crystal & space group & case & functional & remark & result & experiment \\
\hline
LiRuO$_{3}$ & C2/m, No. 12 & - & MACE-MPA-0 (machine-learned potential) & - & bulk modulus 69 GPa & - \\
geikielite (magnesium titanate) & R-3, No. 148 & Ir atom occupying a Ti lattice site ($\mathrm{Ir_{Ti}}$), sublattice concentration 1/8 & LAK & doubtful: it includes the strain energy of another functional's geometry & substitution energy 8.25 eV & - \\
t-hafnium oxide & - & Rh atom occupying a Hf lattice site ($\mathrm{Rh_{Hf}}$), sublattice concentration 1/8 & LDA & - & net spin moment of the cell 1 μB; largest spin moment on one atom 0.631 μB & - \\
dihafnium nitride & Pnnm, No. 58 & (001) facet, 4.8 Å thick & HSE06 & - & calculated band gap 0.00 eV & - \\
Sr2Ca2FePtO8 & Amm2 & - & r2SCAN & doubtful: the cell and its end members may not have kept one structure & energy of mixing from Sr4FePtO8 and Ca4FePtO8 in the Cmmm structure 10.50 meV/atom & - \\
Nb$_{2}$TiSnS$_{4}$Se$_{4}$ & C2/m, No. 12 & - & LDA & - & volume 19.9 Å³/atom & - \\
scandium tantalate & P2/m, No. 10 & - & MACE-MPA-0+D3(BJ) (machine-learned potential) & - & shear modulus (Hill average) 52.43 GPa; Young's modulus (Hill average) 130.2 GPa; Poisson's ratio (Hill average) 0.242 & - \\
Mg$_{5}$AgIn$_{4}$ & P4/mmm, No. 123 & - & r2SCAN & - & lattice constant a 3.282 Å; lattice constant c 20.26 Å; density 5.239 g/cm³; mean distance to the nearest neighbour 3.053 Å; shortest distance between two atoms 2.851 Å & - \\
CaTaNO₂ (100) & #140 & 5.4 Å film & r²SCAN+D3(BJ) & - & surface energy 1.45 J/m2 & - \\
zinc-blende indium antimonide & F-43m, No. 216 & - & r2SCAN & - & volume 35.3 Å³/atom & volume = 33.85 Å³/atom (diffraction) \\
Au$_{3}$SnSb$_{2}$ & I4/mmm, No. 139 & (100) facet, 4.0 Å thick & r²SCAN+SOC & - & density of states within about 0.2 eV of the Fermi level 0.421 states/eV per atom & - \\
La$_{2}$Ir$_{4}$CuAs$_{3}$ & P-4m2, No. 115 & neutral antisite As on the Ir sublattice ($\mathrm{As_{Ir}}$) (site 2 of 3), 40-atom host supercell & N12 & - & density of states within about 0.4 eV of the Fermi level 0.484 states/eV per atom & - \\
MgRhPtAl & F-43m, No. 216 & Fe atom occupying a Rh lattice site ($\mathrm{Fe_{Rh}}$), sublattice concentration 1/8 & HSE06 & doubtful & density of states within about 0.4 eV of the Fermi level 0.217 states/eV per atom & - \\
Zr$_{8}$AlIn$_{3}$ & Imm2, No. 44 & - & PBEsol & - & bulk modulus 109 GPa & - \\
Fe2Hf3Si4 & C2/m & (010) surface, 5.8 Å film & PBEsol & - & magnetic moment 0.24 μB/atom & - \\
Pb$_{4}$Sn$_{3}$S$_{7}$ & R3m, No. 160 & - & MS1 & - & formation energy -0.41 eV/atom & - \\
Zn$_{4}$STe$_{3}$ & I-42m, No. 121 & (100) facet, 8.8 Å thick & r2SCAN & - & surface energy 0.74 J/m2 & - \\
PdNi3 & R-3m & (11-20) surface, 3.9 Å film & LDA+SOC & - & magnetic moment 0.64 μB/atom & - \\
InCrO$_{2}$ & R-3m, No. 166 & (11-20) facet, 9.0 Å thick & HSE06 & - & calculated band gap 0.31 eV & - \\
BaAuIn$_{3}$ & I4mm, No. 107 & neutral In vacancy defect ($\mathrm{v_{In}}$) (5-fold site), supercell size: 25 atoms, reference: pure elements & r2SCAN & - & formation energy 1.37 eV & - \\
gallium(III) selenide & I4$_{1}$md, No. 109 & Bi atom occupying a Se lattice site ($\mathrm{Bi_{Se}}$) (3-fold site), sublattice concentration 1/24 & PBEsol+D3 & doubtful: it includes the strain energy of another functional's geometry & substitution energy 1.99 eV & - \\
Cd$_{3}$Hg$_{3}$S$_{5}$Te & Cm, No. 8 & Li atom occupying a Hg lattice site ($\mathrm{Li_{Hg}}$) (next to 4 S), sublattice concentration 1/9 & r2SCAN & - & lattice constant a 7.338 Å; lattice constant b 12.64 Å; lattice constant c 6.931 Å; mean distance from the doped site to its 4 nearest neighbours 2.485 Å; change in volume per atom -1.367 % & - \\
Ca$_{5}$Ge$_{3}$H & Fmmm, No. 69 & Si atom occupying a Ge lattice site ($\mathrm{Si_{Ge}}$) (9-fold site), sublattice concentration 1/12 & r2SCAN & - & density of states within about 0.4 eV of the Fermi level 0.470 states/eV per atom & - \\
Zr$_{3}$Ti$_{2}$Ag & P4/mmm, No. 123 & (110) facet, 6.5 Å thick & r2SCAN & - & calculated band gap 0.00 eV & - \\
Y$_{4}$RuCu$_{2}$Zn & R-3m, No. 166 & - & r2SCAN & - & lattice constant a 4.917 Å; lattice constant c 23.98 Å & - \\
Mg$_{3}$Cd$_{3}$Se$_{5}$Te & P3m1, No. 156 & I atom occupying a Se lattice site ($\mathrm{I_{Se}}$) (site 5 of 5), sublattice concentration 1/20 & HSE06 & - & calculated widest gap near the Fermi level 1.167 eV; calculated gap between filled and empty levels 0.000 eV & - \\
Ca4FeMn2C5 & C2/m & - & PBEsol & - & formation energy 0.05 eV/atom & - \\
Cs$_{2}$KLi$_{3}$Se$_{3}$O$_{12}$ & Imm2, No. 44 & - & PBEsol & - & calculated band gap 4.01 eV & - \\
CrIr$_{7}$ & Fm-3m, No. 225 & - & PBEsol & - & density of states within about 0.4 eV of the Fermi level 0.871 states/eV per atom; spin polarisation near the Fermi level 11.91 %; largest spin moment on one atom 1.810 μB & - \\
tantalum pentoxide & Cmcm, No. 63 & - & HSE06 & - & calculated widest gap near the Fermi level 4.670 eV; calculated gap between filled and empty levels 4.670 eV & Ta2O5 (phase not stated): band gap = 4.0 eV (approximate) \\
CsTl$_{2}$NbTeSe$_{3}$ & Cm, No. 8 & - & PET-OMat-S (machine-learned potential) & - & shear modulus (Hill average) 5.13 GPa; Young's modulus (Hill average) 12.66 GPa; highest zone-centre vibration of the computed cell 308.3 cm⁻¹; energy of mixing from CsTl2NbTe4 and CsTl2NbSe4 in the I-42m structure -9.330 meV/atom; Poisson's ratio (Hill average) 0.235; longitudinal speed of sound in a polycrystal 1.647 km/s & - \\
Ca6Sb5P & P31m & - & r2SCAN & - & volume 31.2 Å³/atom & - \\